hybrid DFT (HSE06) gives CdO in Fm-3m a theoretical Eg (direct) of 2.27 eV. Measurements on it find a smallest direct gap of 2.3 eV (rock salt).

hybrid DFT (HSE06) gives wurtz-stannite copper zinc silicon sulfide an average volume per atom of 18.3 Å³/atom. As measured, it has a volume of 18.26 Å³/atom (296 K, diffraction).

DFT (r2SCAN) predicts that the molybdenum iron boride MoFeB in Pnma has an average volume per atom of 10.5 Å³/atom.

r²SCAN with independent particles and G0W0's gap, at long wavelengths predicts that ordered Ge0.25Si0.75 in P-4m2 has a static birefringence Δn (IPA) of 0.004 and a n(0) (IPA) of 3.35.